{"compound": "thallous fluoride", "space_group": "Pbcm", "method": "HSE06", "computed E_g (direct) [eV]": 3.861}
{"compound": "CaF2", "space_group": "Fm-3m", "system": "-1.5% biaxial strain in the (110) plane", "method": "AM05", "computed E_g (direct) [eV]": 7.612, "experiment": "unstrained CaF2 (Fm-3m): smallest direct gap = 12.1 eV (far-UV reflectance)"}
{"compound": "BaCa3O4", "space_group": "Cmmm", "method": "HSE12s", "computed E_g (direct) [eV]": 4.624}
{"compound": "Mg3AsCl3", "space_group": "Pm", "method": "PBEsol", "computed E_g (direct) [eV]": 1.472}
{"compound": "Ba₂Y₂O₅", "space_group": "P2₁/c", "system": "in the unit cell of Ba₂Bi₂O₅", "method": "PBEsol", "remark": "doubtful: a control may not isolate what it is meant to, or may not be quite as described", "computed E_g (direct) [eV]": 3.194}
{"compound": "Pb5GeO8", "space_group": "P-1", "system": "-2% biaxial strain in the (001) plane", "method": "HSE06", "computed E_g (direct) [eV]": 3.539}
{"compound": "RbTaI₆", "space_group": "R-3m", "method": "HSEsol", "computed E_g (direct) [eV]": 2.003, "directionally averaged hole effective mass (harmonic mean) [m₀]": 1.422}
{"compound": "pyrochlore scandium disilicate", "method": "HSEsol", "computed E_g (direct) [eV]": 5.688}
{"compound": "Cd₅Hg₂STe₆", "space_group": "Cm", "system": "-2.4% equibiaxial strain in (001)", "method": "GW (G0W0@r²SCAN)", "computed E_g (direct) [eV]": 0.939}
{"compound": "HfSnS4", "space_group": "P-4m2", "method": "evGW@r²SCAN", "computed E_g (direct) [eV]": 2.408}
{"compound": "PbZnSeTe", "space_group": "P3m1", "system": "in the unit cell of PbCdSeTe", "method": "revTPSS", "computed E_g (direct) [eV]": 1.149}
{"compound": "C₂₃H₆F₁₀O₂S₂", "space_group": "P-1", "system": "under 2 GPa", "method": "HSE06+D3(BJ)", "computed E_g (direct) [eV]": 1.706}
{"compound": "α-PbO2-type SnO2", "space_group": "Pbcn", "method": "r2SCAN", "computed E_g (direct) [eV]": 2.052, "experiment": "SnO2 (Pbcn): band gap = 3.74 eV (film, optical transmission)"}
{"compound": "BaIn₂O₄", "space_group": "R-3m", "system": "in the unit cell of BaBi₂O₄", "method": "r²SCAN+D3(BJ)", "computed E_g (direct) [eV]": 1.253, "experiment": "unstrained BaIn2O4 (monoclinic, P21/c): band gap = 2.8 eV (powder, diffuse reflectance)"}
{"compound": "N2Se3O2", "space_group": "C2/c", "method": "vdW-DF2", "remark": "doubtful: the gap is so narrow that the bands may be crossed or inverted", "computed E_g (direct) [eV]": 0.688}
{"compound": "BaMgAg₂As₂O₈", "space_group": "P-3", "method": "r2SCAN", "computed E_g (direct) [eV]": 2.759}
{"compound": "calcium orthogermanate", "space_group": "Ama2", "system": "in the unit cell of Sr₂GeO₄", "method": "HSE06", "computed E_g (direct) [eV]": 4.586}
{"compound": "Ga2Al4P5As", "space_group": "Cm", "method": "PBEsol", "computed E_g (direct) [eV]": 1.536}
{"compound": "CsHBr₂", "space_group": "I4/mcm", "system": "[110]–[001] shear strain: +2.25%", "method": "DD-r²SCANH", "computed E_g (direct) [eV]": 7.340}
{"compound": "C₅₆H₆₂Si₂", "space_group": "P-1", "method": "rVV10", "computed E_g (direct) [eV]": 1.310}
{"compound": "lanthanum scandate", "space_group": "P3m1", "method": "HSE06", "computed E_g (direct) [eV]": 5.418, "experiment": "LaScO3 (Pnma): band gap = 6.0 eV (onset of optical conductivity)"}
{"compound": "Rb₃ClBr₂", "space_group": "P-3m1", "method": "PBEsol", "computed E_g (direct) [eV]": 4.322}
{"compound": "α-mercuric sulfide", "system": "under 1.5 GPa", "method": "DD-r²SCANH", "computed E_g (direct) [eV]": 2.275, "experiment": "HgS (P3221) at ambient pressure: band gap = 2.0 eV"}
{"compound": "ordered Mg₀.₂Zn₀.₈O", "space_group": "Immm", "method": "HSE06", "computed E_g (direct) [eV]": 3.089, "experiment": "Mg0.2Zn0.8O (alloy, Fm-3m): smallest direct gap = 4.73 eV (film, abstract says band gap)"}
{"compound": "In5AlGa2PAs7", "space_group": "Pm", "system": "-1.5% biaxial strain in the (100) plane", "method": "evGW@r²SCAN", "computed E_g (direct) [eV]": 0.895}
{"compound": "Hg₂GeTe₄", "space_group": "I-42m", "method": "rVV10", "computed E_g (direct) [eV]": 0.346, "experiment": "Hg2GeTe4 (I-4): band gap = 0.4 eV (polycrystal, Goldsmid-Sharp estimate from the measured Seebeck maximum)"}
{"compound": "AuInGeSe₂S₂", "space_group": "C2", "system": "under uniaxial strain of -0.8% in the [100] direction", "method": "GLLB-SC", "computed E_g (direct) [eV]": 1.683}
{"compound": "carbon diselenide", "space_group": "P4₂/mnm", "system": "under 3 GPa", "method": "r²SCAN0", "computed E_g (direct) [eV]": 3.304}
{"compound": "C3H5N9", "space_group": "P-1", "method": "HSE06+D3(BJ)", "computed E_g (direct) [eV]": 4.719}
{"compound": "HfSi₂O₆", "space_group": "C2", "method": "PBE0", "computed E_g (direct) [eV]": 7.931}
{"compound": "Mo₃S₅Se", "space_group": "R3", "method": "HSE06", "computed E_g (direct) [eV]": 1.153}
{"compound": "KNbO3", "space_group": "P4mm", "system": "+3.6% shear strain between [110] and [001]", "method": "r²SCAN0", "computed E_g (direct) [eV]": 5.478}